Calculated properties

Within PBEsol, Laves phase Mg₂Cu₃Si (remark: not checked against measurements) is found to have a λ of 0.190, an a-axis transport EPC constant of 0.188, a c-axis transport electron–phonon coupling constant of 0.176 and a logarithmic average phonon frequency ω_log of 23.3 meV. LiCu₂Ge (Fm-3m) was studied in PBEsol (remark: not checked against measurements), where its λ equals 0.350, its λ_tr equals 0.356 and its logarithmic average phonon frequency ω_log equals 12.8 meV. Within PBEsol, Au₃In (Pmmn) (with b the longer of the a and b axes) (remark: not checked against measurements) is found to have a λ of 0.472, an a-axis transport EPC constant of 0.492, a λ_tr along the b axis of 0.541, a c-axis transport electron–phonon coupling constant of 0.492 and a logarithmic average phonon frequency ω_log of 6.62 meV. Within r2SCAN + SOC, LuRh3B2 (P6/mmm) (remark: not checked against measurements) is found to have a λ of 0.862, an a-axis transport EPC constant of 0.761, a c-axis transport electron–phonon coupling constant of 1.07 and a logarithmic average phonon frequency ω_log of 11.0 meV. Within RPBE, ZrSi2-type LuGe₂ (remark: not checked against measurements) is found to have a λ of 0.596, an a-axis transport EPC constant of 0.695, a λ_tr along the b axis of 0.587, a c-axis transport electron–phonon coupling constant of 0.663 and a logarithmic average phonon frequency ω_log of 12.4 meV. Within RPBE, D022 tantalum trialuminide (D0_22 structure) (remark: not checked against measurements) is found to have a λ of 0.155, an a-axis transport EPC constant of 0.156, a c-axis transport electron–phonon coupling constant of 0.194 and a logarithmic average phonon frequency ω_log of 24.7 meV. L12 LaSn3 (Pm-3m) was studied in PBEsol (remark: not checked against measurements; the lattice has imaginary phonons at 295 K in one or more functionals), where its λ equals 0.836, its λ_tr equals 0.837 and its logarithmic average phonon frequency ω_log equals 9.10 meV. In experiments on LaSn3 (Pm-3m), the electron–phonon coupling constant is 0.8 (by McMillan's formula, experimental value quoted from Toxen et al.). Ni₃Sn (Pmmn) (with b the longer of the a and b axes) was studied in r2SCAN + SOC (remark: not checked against measurements), where its λ equals 0.142, its a-axis transport EPC constant equals 0.147, its λ_tr along the b axis equals 0.143, its c-axis transport electron–phonon coupling constant equals 0.147 and its logarithmic average phonon frequency ω_log equals 17.9 meV. hexagonal close-packed elemental ruthenium was studied in r2SCAN (remark: not checked against measurements), where its λ equals 0.477, its a-axis transport EPC constant equals 0.508, its c-axis transport electron–phonon coupling constant equals 0.480 and its logarithmic average phonon frequency ω_log equals 23.6 meV. Measurements on it find an electron–phonon coupling constant of 0.38 (by McMillan's formula, from Tc and Debye temperature with mu* = 0.13).